Simulation summary

- B2CTe (space group P3m1, no. 156): rev-vdW-DF2 lattice constant a 3.071 Å, lattice constant c 6.236 Å, density 5.255 g/cm³, mean distance to the nearest neighbour 1.803 Å, mean spacing of the layers 6.236 Å
- In5GaN6 (space group P31m, no. 157), In-site Mg (MgIn) (site 2 of 2), 1/15 substitution: r2SCAN lattice constant a 6.026 Å, lattice constant c 5.617 Å, mean distance from the doped site to its 4 nearest neighbours 2.124 Å, change in volume per atom -0.873 %
- otavite (CdCO3) (space group R-3c): PBEsol lattice constant a 4.960 Å, lattice constant c 16.18 Å; vs measured: a = 4.92, c = 16.298 Å (calcite type (otavite), 299 K, X-ray diffraction)
- AuCuAl4 (space group Cmme, no. 67): PBEsol lattice constant a 5.156 Å, lattice constant b 8.558 Å, lattice constant c 8.673 Å, density 6.395 g/cm³, mean distance to the nearest neighbour 2.575 Å, shortest distance between two atoms 2.543 Å
- La3Ag4Sn4 (space group C2/m), Sr substituting for La (6-fold site), 1 in 9: PBEsol lattice constant a 8.728 Å, lattice constant b 15.58 Å, lattice constant c 4.701 Å, mean distance from the doped site to its 6 nearest neighbours 3.330 Å, change in volume per atom 0.441 %
- Sn2Si5Ge7 (space group Cm), Al substituting for Si (site 3 of 3), 1 in 10: r2SCAN lattice constant a 7.002 Å, lattice constant b 28.43 Å, lattice constant c 4.030 Å, mean distance from the doped site to its 4 nearest neighbours 2.490 Å, change in volume per atom 0.704 %
- TaC (tantalum monocarbide) (space group I4/mmm, no. 139), C-site N (NC), doped at 1 in 16, biaxially strained by -2% in the (001) plane: PBE lattice constant a 3.103 Å, lattice constant c 4.503 Å, mean distance from the doped site to its 6 nearest neighbours 2.273 Å, change in volume per atom -0.028 %
- Ga2NP (space group P3m1, no. 156): r2SCAN lattice constant a 3.514 Å, lattice constant c 5.835 Å, density 4.908 g/cm³, mean distance to the nearest neighbour 2.067 Å, shortest distance between two atoms 1.957 Å
- Fe3O4 (ferrosoferric oxide) (space group I4_1/amd, no. 141), Fe-site Ni (NiFe) (4-fold site), 1/12 substitution: PBEsol (remark: not the ground state) lattice constant a 5.697 Å, lattice constant c 8.036 Å, mean distance from the doped site to its 4 nearest neighbours 1.911 Å, change in volume per atom -0.545 %
- marcasite-type ruthenium diantimonide, with -2.4% equibiaxial strain applied parallel to (001): PBE lattice constant a 5.874 Å, lattice constant b 6.581 Å, lattice constant c 3.272 Å; vs measured: RuSb2 (Pnnm): a = 5.951, b = 6.674, c = 3.179 Å (X-ray diffraction, on the paper's own axes)
- NiRu (space group R-3m, no. 166): PBE lattice constant a 2.619 Å, lattice constant c 12.62 Å, density 10.61 g/cm³, mean distance to the nearest neighbour 2.591 Å, shortest distance between two atoms 2.591 Å
- cubic barium difluoride (space group Fm-3m, no. 225), Ba-site Y (YBa), 1/8 substitution: r2SCAN lattice constant a 6.105 Å, mean distance from the doped site to its 8 nearest neighbours 2.321 Å, change in volume per atom -3.912 %
- Zr2Si2SO7 (space group Cm): r2SCAN lattice constant a 9.303 Å, lattice constant b 6.608 Å, lattice constant c 6.097 Å, density 4.285 g/cm³, mean distance to the nearest neighbour 1.747 Å, mean distance from Zr to its 7 nearest neighbours 2.238 Å
- In5AlAs6 (space group P1, no. 1): r2SCAN lattice constant a 4.272 Å, lattice constant b 7.388 Å, lattice constant c 11.28 Å
- InTe (space group P63/mmc): r2SCAN+D3(BJ) lattice constant a 4.314 Å, lattice constant c 17.93 Å, density 5.573 g/cm³, mean distance to the nearest neighbour 2.814 Å, mean spacing of the layers 8.964 Å; vs measured: InTe (tetragonal, I4/mcm): density = 6.29 g/cm³
- GaBP2 (space group R3m, no. 160), biaxial ε∥ = +1% in (0001) ∥ {111}_cubic: PBE lattice constant a 3.581 Å, lattice constant c 17.67 Å
- NaPt2Se3 (space group P63mc), As substituting for Se (site 2 of 2), 1 in 12: PBEsol lattice constant a 7.442 Å, lattice constant c 11.22 Å, mean distance from the doped site to its 3 nearest neighbours 2.416 Å, change in volume per atom -0.139 %
- ZrVS4 (space group P2/m, no. 10): PBE+D3(BJ) lattice constant a 5.558 Å, lattice constant b 3.418 Å, lattice constant c 5.940 Å, density 3.979 g/cm³, mean distance to the nearest neighbour 2.414 Å, mean distance from Zr to its 6 nearest neighbours 2.525 Å
- PtPdSe2S2 (space group P-1): rev-vdW-DF2 lattice constant a 5.600 Å, lattice constant b 5.706 Å, lattice constant c 7.944 Å
- PdNiSi2 (space group Pmc2_1, no. 26): PBEsol lattice constant a 3.373 Å, lattice constant b 5.842 Å, lattice constant c 5.348 Å, density 6.975 g/cm³, mean distance to the nearest neighbour 2.325 Å, shortest distance between two atoms 2.302 Å
- In3GaN4 (space group R3m, no. 160): PBEsol lattice constant a 3.439 Å, lattice constant c 33.87 Å, density 6.751 g/cm³, mean distance to the nearest neighbour 2.073 Å, shortest distance between two atoms 1.927 Å
- SnMoS2Se2 (space group P3m1, no. 156), Sn-site Nb (NbSn), 1/4 substitution: PBE+D3(BJ) lattice constant a 3.393 Å, lattice constant c 12.38 Å, mean distance from the doped site to its 6 nearest neighbours 2.511 Å, change in volume per atom -0.808 %
- HfNiSi2 (space group Pmn2_1, no. 31): PBEsol lattice constant a 3.837 Å, lattice constant b 5.615 Å, lattice constant c 5.120 Å, density 8.832 g/cm³, mean distance to the nearest neighbour 2.437 Å, shortest distance between two atoms 2.349 Å
- NbSiC2 (space group P-4m2, no. 115), C-site P (PC), 1/16 substitution: PBEsol lattice constant a 3.210 Å, lattice constant c 4.862 Å, mean distance from the doped site to its 4 nearest neighbours 2.369 Å, change in volume per atom 2.418 %
- TaW3Mo2 (space group Cm, no. 8), Ta-site Zr (ZrTa), 16.7% Zr doping: r2SCAN lattice constant a 9.542 Å, lattice constant b 4.525 Å, lattice constant c 5.499 Å, mean distance from the doped site to its 8 nearest neighbours 2.800 Å, change in volume per atom 0.398 %
- TaWSi4 (space group C2/m), Ti substituting for Ta, 1 in 6: PBE lattice constant a 8.658 Å, lattice constant b 3.249 Å, lattice constant c 6.514 Å, mean distance from the doped site to its 10 nearest neighbours 2.659 Å, change in volume per atom -0.293 %
- In2GaAlP3As (space group Cm, no. 8): PBE lattice constant a 7.075 Å, lattice constant b 4.086 Å, lattice constant c 13.63 Å, density 4.228 g/cm³, mean distance to the nearest neighbour 2.465 Å, mean distance from Ga to its 4 nearest neighbours 2.447 Å
- Al3InB2N6 (space group P1, no. 1), N-site O (ON) (site 4 of 6), 5.56% O doping: r2SCAN lattice constant a 4.779 Å, lattice constant b 5.213 Å, lattice constant c 5.200 Å, mean distance from the doped site to its 2 nearest neighbours 1.649 Å, change in volume per atom 0.568 %
- HfTa3C4 (space group Pm-3m, no. 221): r2SCAN lattice constant a 4.502 Å
- ScAl3O6 (space group Cm, no. 8): r2SCAN lattice constant a 10.81 Å, lattice constant b 2.926 Å, lattice constant c 6.337 Å
- zinc-blende gadolinium(II) oxide, Gd-site Zr (ZrGd), 1/16 substitution: PBEsol lattice constant a 5.292 Å, mean distance from the doped site to its 4 nearest neighbours 2.070 Å, change in volume per atom -1.184 %
- rock-salt tin(II) selenide (space group Fm-3m, no. 225), Sn-site Ag (AgSn), 1/16 substitution: PBE lattice constant a 6.025 Å, mean distance from the doped site to its 6 nearest neighbours 2.956 Å, change in volume per atom -1.998 %